DFT results

ordered Ge0.7Si0.3 (space group R3m) by HISS → calculated minimum direct band gap 1.572 eV
sodium magnesium copper selenide (NaMgCuSe2) (space group P2/c) by HSE06 hybrid DFT → calculated minimum direct band gap 3.324 eV
Cl2 Li1 O4 Sb3 (space group Amm2), (100) in-plane biaxial strain of +3% by HSE06 hybrid DFT → calculated minimum direct band gap 3.387 eV, E(ε) − E(0) 10.70 meV/atom, average in-plane normal stress (+ tensile, − compressive) 3.157 GPa
ordered CaS0.25Se0.75 (space group Cmmm), -3.6% (001) biaxial strain, out-of-plane dimension fixed by HSE06 hybrid DFT → calculated minimum direct band gap 2.777 eV
Hg5Zn2Se7 (space group I-4m2) by HSE06 hybrid DFT → calculated minimum direct band gap 0.357 eV
cubic perovskite caesium magnesium chloride (space group Pm-3m) by r2SCAN meta-GGA → calculated minimum direct band gap 5.210 eV [measured: CsMgCl3 (P63/mmc): band gap = 8.5 eV]
Al1 Na1 O4 Si1 (space group I-4) by vdW-DF-cx → calculated minimum direct band gap 5.051 eV
SiC (carborundum) (space group Imm2), under an applied pressure of 2 GPa by WC → calculated minimum direct band gap 1.545 eV [measured: SiC (3C, F-43m) at ambient pressure: smallest direct gap = 6.0 eV (298 K)]